Simulation summary

DFT (r2SCAN) run on La2Cu2Au3 (C2/m, No. 12), at 2 GPa finished: volume = 20.5 Å³ per atom
DFT (r2SCAN) run on zinc-blende FeN (F-43m) finished: bulk modulus = 297 GPa [experiment: FeN (P63/mmc): bulk modulus = 185 GPa (single crystal, single-crystal synchrotron XRD in a diamond anvil cell)]